[LDA] Ag2ZnSiS4 (Pmn21), -2% biaxial strain in the (001) plane: calculated minimum direct energy gap = 1.191 eV [expt.: unstrained Ag2ZnSiS4 (Pc): optical gap 3.28 eV (at an unstated temperature, by diffuse reflectance spectroscopy)]
[r²SCAN] In2Ga2PAs3 (P3m1), at 6 GPa: calculated minimum direct energy gap = 0.507 eV
[HISS+SOC] In4Al3P6Bi (#8): calculated minimum direct energy gap = 1.439 eV
[HSE] AgAlO2 (Pna21), +1.2% shear strain between [001] and [010]: calculated minimum direct energy gap = 2.647 eV
[HSE] LiAuH2 (#166): calculated minimum direct energy gap = 1.113 eV
[MS0] AgHg2AlSe3S (#8): calculated minimum direct energy gap = 0.449 eV
[HISS] ilmenite-type ZnTiO3, -1.2% biaxial strain parallel to (0001): calculated minimum direct energy gap = 5.561 eV [expt.: unstrained ZnTiO3 (R-3): band gap 3.1 eV]
[HISS+SOC] In5Al3P4Sb4 (R3m): calculated minimum direct energy gap = 0.158 eV
[r2SCAN+D3(BJ)] ZnI2 (#164): calculated minimum direct energy gap = 2.762 eV [expt.: ZnI2 (I41/acd): band gap 4.75 eV]
[GGA-PBEsol] wurtzite SiC, uniaxial [1-100] strain of +2.4%: calculated minimum direct energy gap = 3.668 eV [expt.: unstrained SiC (3C, F-43m): smallest direct gap 6.0 eV (298 K)]
[HSE06+D3(BJ)] ZrS3 (#11), uniaxial [010] strain of +1.5%: calculated minimum direct energy gap = 2.098 eV, E(ε) − E(0) = 2.123 meV atom⁻¹, σ (uniaxial, tension positive) = 2.248 GPa [expt.: unstrained ZrS3 (ZrSe3 type, P21/m): smallest direct gap 2.57 eV (single crystal, E perpendicular to b, optical absorption)]
[HSE] BaTiNb2O8 (#164), uniaxial [11-20] strain of -3%: calculated minimum direct energy gap = 4.497 eV